Simulation summary

vdW-DF2 predicts that Ba₆SbB₃S₁₂ [P2₁/c, monoclinic] has a mean atomic volume of 27.9 Å³/atom. In the lab, it shows a volume of 25.59 Å³/atom (293 K, diffraction).
r2SCAN+D3 gives KCu₃S₂ [C2/m, monoclinic] a mean atomic volume of 17.2 Å³/atom. As measured, KCu3S2 (C2/m) has a volume of 18.23 Å³/atom (diffraction).
rVV10 predicts that B2 YMg [Pm-3m] has a mean atomic volume of 27.2 Å³/atom. In the lab, it shows a volume of 27.37 Å³/atom (diffraction).
DFT (PBEsol) predicts that RuO2 [Pa-3] has a mean atomic volume of 9.3 Å³/atom. Measurements on RuO2 (P42/mnm) find a volume of 10.45 Å³/atom (diffraction).
vdW-DF3-opt2 gives TiAu₂ [I4/mmm, tetragonal] a mean atomic volume of 16.8 Å³/atom. Measurements on TiAu2 (I4/mmm) find a volume of 16.74 Å³/atom (diffraction).
rev-vdW-DF2 gives cobalt monoboride [Pnma, orthorhombic] a mean atomic volume of 7.7 Å³/atom. In the lab, CoB (Pnma) shows a volume of 7.86 Å³/atom (diffraction).
B3LYP predicts that 1:2 ordered perovskite barium magnesium niobium oxide has a mean atomic volume of 14.0 Å³/atom. When Ba3MgNb2O9 (P-3m1) is measured, the volume is 13.64 Å³/atom (diffraction).
r2SCAN meta-GGA gives Ti2Ga [P63/mmc] a mean atomic volume of 16.1 Å³/atom. As measured, it has a volume of 16.15 Å³/atom (diffraction).